Task: estimate the DFT (r2SCAN) result for SnO2 (Imm2, No. 44).
Answer: volume 12.0 Å³/atom
Measurements on SnO2 (P42/mnm) find a volume of 11.92 Å³/atom (diffraction).

Task: estimate the DFT (r2SCAN) result for Rh3LaSi2 (P6/mmm, No. 191).
Answer: density 8.40 g/cm³, cohesive energy 6.01 eV/atom and states at Fermi level 0.23 per eV per atom

Task: estimate the r2SCAN+rVV10 result for InZnYS4 (Imma, No. 74).
Answer: density 4.17 g/cm³, energy above competing phases 126 meV/atom and cohesive energy 4.30 eV/atom

Q: What does r2SCAN+D4 give for BiLuTe2S (R3m, No. 160)?
A: The density is 7.43 g/cm³ and the energy above competing phases is 142 meV/atom.

Q: What does DFT (r2SCAN) give for Mg2WTe2Cl4 (R3m)?
A: The electronic permittivity by r2SCAN is 6.68.

Q: What does r2SCAN+D4 give for N2H8S2O5 (P1, No. 1) (no spin)?
A: The volume is 9.8 Å³/atom.
When N2H8S2O5 (Pnma) is measured, the volume is 9.61 Å³/atom (diffraction).

Task: estimate the DFT-PBE result for KSiF5 (P63/mmc, No. 194).
Answer: volume 29.5 Å³/atom

Q: What does HSEsol give for Au3KS2 (R-3m, No. 166)?
A: The net magnetic moment is 0.00 μB/atom.

Q: What does DFT (r2SCAN) give for IrFe3 (Fm-3m, No. 225)?
A: The density is 11.74 g/cm³, the energy above competing phases is 7 meV/atom, the cohesive energy is 5.44 eV/atom and the states at Fermi level is 0.28 per eV per atom.

Q: What does DFT (r2SCAN) give for FeCu3Ba4O8 (P42/mmc, No. 131)?
A: The density is 6.23 g/cm³, the energy above competing phases is 15 meV/atom and the cohesive energy is 4.94 eV/atom.

Q: What does DFT (r2SCAN) give for FeNbSb (P63mc, No. 186) (no spin)?
A: The volume is 17.1 Å³/atom.

Q: What does DFT (r2SCAN) give for SrBC2Br (P21)?
A: The density is 4.03 g/cm³, the energy above competing phases is -37 meV/atom and the cohesive energy is 5.86 eV/atom.